Simulation summary

formula	symmetry	system	experiment	theory	remark	result
BaNiRhP2	No. 119	-	-	MACE-MPA-0 (machine-learned potential)	-	stiffness matrix element C44 32.71 GPa; VRH Poisson's ratio 0.285; aggregate compressional wave velocity VP 4.313 km s⁻¹; transverse elastic wave velocity in the polycrystal 2.366 km s⁻¹; elastic-constant Debye temperature TD 291.0 K
ordered Si0.5Sn0.5	No. 187	(0001) biaxial strain, ε = +1.6%	-	hybrid DFT (HSE06)	-	out-of-plane strain normal to (0001) -0.462 %
TaCu2	I4/mmm	-	-	SevenNet-0 (machine-learned potential)	doubtful: it relaxed to a cell whose proportions differ from the given one's by over 8%	lowest optical-branch frequency at the BZ center (negative for an imaginary mode) 115.5 1/cm
FrAsN2	Fd-3m	-	-	PET-MAD-S 1.6 (machine-learned potential)	-	lowest optical-branch frequency at the BZ center (negative for an imaginary mode) -224.9 1/cm
ScPt2Zn	I4/mmm	-	-	DFT (PBEsol)	-	density of electronic states g(E) within roughly 0.2 eV on either side of the Fermi level 0.286 states/eV per atom; average vF 7.484 10⁵ m/s; VRH shear modulus G 70.63 GPa; E_Hill 187.2 GPa; stiffness matrix element C11 231.8 GPa; stiffness matrix element C12 153.8 GPa
indium monoantimonide-I	-	-	thermal conductivity = 16.5 W/(m K) (300 K)	PET-OMAD-S+D3(BJ) (machine-learned potential)	-	average κL at 300 K 13.19 W/(m K); direction-averaged lattice contribution to the thermal conductivity at 300 K with every element isotopically pure 13.28 W/(m K)
HfSe	No. 194	-	-	HISS	without LO-TO splitting	highest optical phonon frequency at Γ 210 1/cm
Mg2ZnIn	No. 65	-	-	DFT (LDA)	without LO-TO splitting	highest optical phonon frequency at Γ 315 1/cm
NiWP2	No. 194	-	-	DFT (LDA)	-	density of electronic states g(E) within roughly 0.2 eV on either side of the Fermi level 0.249 states/eV per atom
BaLaTeS	No. 12	-	-	DFT (PBEsol)	-	compression modulus 52 GPa
CaYCuAl	No. 216	-	-	hybrid DFT (HSE06)	-	V/N 24 A^3/atom
Li4SrN2	I41/amd	-	-	PET-OMAD-S (machine-learned potential)	doubtful	average κL at 300 K 8.461 W/(m K); κ_lat ⊥ c at 300 K 10.79 W/(m K); c-axis lattice thermal conductivity at 300 K 3.813 W/(m K); direction-averaged lattice contribution to the thermal conductivity at 300 K with every element isotopically pure 8.690 W/(m K)
LaMoO4	No. 15	-	-	PBEsol+DMFT	-	max. long-lived d moment (PM state) 0.816 μ_B; largest equal-time local magnetic moment of any d shell 1.639 μ_B; quasiparticle mass enhancement 3.038
SrAl2	No. 141	-	-	hybrid DFT (HSE06)	-	density of electronic states g(E) within roughly 0.2 eV on either side of the Fermi level 0.519 states/eV per atom
Cu3TaS3Se	No. 160	-	-	hybrid DFT (HSE06)	-	calculated direct gap Eg,dir 3.343 eV
MgZn2F6	No. 162	-	-	HSE06+BSE	-	Eb^exc of the direct-exciton ground state 1.650 eV; lowest bright exciton energy 6.021 eV; BSE refractive index at 589 nm 1.546
SnS2	R-3m	-0.8% biaxial strain in the (0001) plane	unstrained SnS2 (P-3m1): highest zone-centre phonon = 339 cm⁻¹ (single crystal, room-temperature far-infrared reflectivity)	PET-MAD-S 1.6+D3(BJ) (machine-learned potential)	without LO-TO splitting	highest optical phonon frequency at Γ 376 1/cm
YNiBi	No. 194	-	-	DFT (PBEsol)	without LO-TO splitting	highest optical phonon frequency at Γ 213 1/cm
Hf5Mo	No. 65	-	-	DFT (PBEsol)	without LO-TO splitting	highest optical phonon frequency at Γ 188 1/cm
Ca4BiSe2I	I4/mmm	-	-	TPSSh	-	calculated bandgap 1.7 eV
Cu2CdSnSeTe3	No. 8	-	-	DFT (PBEsol)	-	formation enthalpy -0.2 eV atom⁻¹
Sr2HgO2Br2	No. 12	-	-	r2SCAN+D3(BJ)	-	lowest optical-branch frequency at the BZ center (negative for an imaginary mode) 60.10 1/cm; average ε∞ 3.667; zero-frequency electronic refractive index (directional average) 1.915
Ga4SnBi2Se	No. 121	same cell size and shape as Ga4SnSb2Se	-	DFT (r2SCAN)	without LO-TO splitting	highest optical phonon frequency at Γ 230 1/cm
cesium hexabromohafnate	No. 166	-	-	DD-RSH-CAM+SOC	-	calculated bandgap 5.9 eV